{"formula": "tetragonal Ba₃Hf₂O₇", "sg": "I4/mmm", "case": "biaxially strained by +1.5% in the (100) plane", "xc": "GW (G₀W₀@r2SCAN)", "computed band gap [eV]": 5.01}
{"formula": "trigonal germanium monoselenide", "sg": "P3m1", "case": "lattice parameters set to GeS values", "xc": "DFT-LDA", "remark": "doubtful: it relaxed to a cell whose proportions differ from the given one's by over 8%", "computed band gap [eV]": 0.00, "measured": "unstrained GeSe (Pnma): band gap = 1.2 eV (optical)"}
{"formula": "tetragonal YPbO₂Cl", "sg": "I4mm", "case": "lattice parameters set to LaPbO₂Cl values", "xc": "HSE", "computed band gap [eV]": 4.01}
{"formula": "cubic TiCo₂Al", "sg": "Fm3̄m", "case": "lattice parameters set to TiAg₂Al values", "xc": "DFT-LDA", "computed band gap [eV]": 0.00}